CaSn in No. 63, +2% uniaxial deformation along [001] / GGA-PBE / a: 4.790 Å / cell length b: 11.55 Å / cell length c: 4.479 Å / theoretical density: 4.255 g/cm3 / mean distance to the closest neighbouring atom: 3.117 Å / d_min(Ca–first shell): 3.259 Å; vs expt.: CaSn (base-centered orthorhombic Cmcm): a = 4.81, b = 11.54, c = 4.35 Å (single crystal, single-crystal X-ray diffraction, on the paper's own axes)
K₂TaNbO₆ in No. 123 / GGA-PBEsol / relative total energy (Amm2 phase taken as zero): 0.93 meV atom⁻¹